Computed values

Crystal & Space group & Case & measured & Method & Remark & Result \\
\hline
wurtzite-stannite CdCu2S4Si & - & - & band gap = 2.45 eV (orthorhombic), optical gap = 2.52 eV (at an unstated temperature, by diffuse reflectance spectroscopy) & GW (G₀W₀@r2SCAN) & - & theoretical least direct gap 2.35 eV; theoretical band gap with spin-orbit coupling 2.34 eV; theoretical least direct gap with spin-orbit coupling 2.34 eV \\
AgGaO4Zn2 & No. 121 & Mg substituting for Ga, Δμ from equilibrium with the host's decomposition products & - & r2SCAN with HSE06 band edges & further charges may be stable & formation energy with Fermi level in mid gap 1.23 eV \\
CdI2 on BiI3 & - & - & - & HSE06 with a spin-orbit shift & - & theoretical lower sheet's gap 2.035 eV; theoretical upper sheet's gap 3.116 eV \\
S2TaV5 & No. 71 & - & - & r²SCAN & - & Curie Weiss temperature 6.6 K \\
Cu2O (dicopper oxide) & No. 11 & hole transport & - & HSE06+SOC & - & Seebeck coefficient at 300 K (doping 1e+18 per cm³) 423 μV/K; Seebeck coefficient at 300 K (doping 1e+19 per cm³) 232 μV/K; Seebeck coefficient at 300 K (doping 1e+20 per cm³) 83 μV/K; Seebeck coefficient at 300 K (doping 1e+21 per cm³) 38 μV/K \\
monoclinic aluminum orthoniobate & No. 12 & Nb-on-Al antisite defect, defect formation energy minimized over growth conditions & - & r2SCAN with HSE06 band edges & - & formation energy with Fermi level at valence band top (charge +2) -6.10 eV; formation energy with Fermi level at valence band top (charge +1) -2.59 eV; formation energy with Fermi level at valence band top (charge 0) 1.21 eV; formation energy with Fermi level at valence band top (charge -1) 5.32 eV; formation energy with Fermi level at valence band top (charge -2) 10.01 eV \\
ErSi (erbium monosilicide) & No. 63 & - & - & r2SCANh & - & energy of formation -0.90 eV/atom \\
FeRuAlSi & F-43m & - & - & r2SCAN+SOC & - & magnetic anisotropy constant 0.040 MJ/m³; magnetic anisotropy energy 0.012 meV per magnetic atom \\